Calculated properties

crystal; symmetry; system; theory; remark; bulk elastic modulus [GPa]; measured
scandium titanium oxide Sc₄Ti₃O₁₂; No. 148; -; DFT (PBE); -; 182; -
rhombohedral GeSe; R3m; -; MACE-MPA-0 (machine-learned potential); -; 30; GeSe (Pnma): bulk modulus = 37.9 GPa
tungsten oxide WO₃; No. 221; -; DFT (PBEsol); -; 250; WO3 (P21/c): bulk modulus = 27 GPa
B3 AlP; -; -; DFT (PBE); -; 83; bulk modulus = 95 GPa
lithium oxide Li₂O; No. 225; -; DFT-LDA; -; 94; bulk modulus = 75 GPa (antifluorite (alpha), powder XRD under pressure)
Mn-Pt-Ni compound Mn₂PtNi; No. 123; -; RPBE; "not the ground state; doubtful: it relaxed to a cell whose proportions differ from the given one's by over 8%"; 146; -
Au-Cu-Sn compound AuCuSn₈; No. 21; -; SevenNet-0 (machine-learned potential); -; 48; -
iridium cobalt nickel germanide IrCo₂NiGe₂; No. 115; -; SevenNet-l3i5 (machine-learned potential); -; 172; -
calcite-type InBO₃; -; -; r2SCAN+rVV10; -; 179; bulk modulus = 158 GPa (synchrotron powder XRD in a diamond anvil cell at room temperature)
Ti-Ta-Nb-Co compound TiTa₂NbCo₈; No. 156; -; SevenNet-l3i5 (machine-learned potential); -; 218; -
magnesium copper zinc oxide MgCuZn₂O₄; No. 156; -; SevenNet-l3i5 (machine-learned potential); -; 114; -
CoZnO2; Cm; -; rigid-ion Morse (force field); -; 134; -
copper gallium aluminum oxide Cu₂GaAlO₄; No. 164; -; DFT (PBEsol); -; 174; -
lithium aluminum sulfide LiAlS₂; No. 156; -; DFT (PBEsol); -; 43; -
lithium beryllium phosphide LiBeP; No. 129; fixed LiBeAs cell; DFT (PBE); -; 40; -
iridium ruthenium platinum silicide Ir₂RuPtSi₈; No. 25; -; PET-OMat-S (machine-learned potential); -; 175; -
Au; No. 225; -; DFT (PBE); -; 143; bulk modulus = 167 GPa (fcc, commercial purity)
In3Ga2P5; R3m; -; GFN1-xTB (tight binding); -; 70; -
cadmium aluminum indium telluride CdAlInTe₄; No. 82; -; PET-MAD-S 1.6 (machine-learned potential); -; 27; -
barium calcium tin oxide BaCaSn₂O₆; No. 123; -; rigid-ion Morse (force field); -; 156; -
WZ InP; -; -; LAK; -; 66; InP (zincblende, F-43m): bulk modulus = 71.1 GPa (300 K, derived from measured elastic constants, ultrasonic wave velocity)
TiTaCSi; No. 160; -; PET-OMat-S (machine-learned potential); -; 173; -
PbSrNF; R3m; -; SevenNet-0 (machine-learned potential); doubtful: it relaxed to a cell whose proportions differ from the given one's by over 8%; 16; -
δ-NbN; -; -; DFT (PBE); -; 311; bulk modulus = 292 GPa (single crystal, from measured single-crystal elastic constants)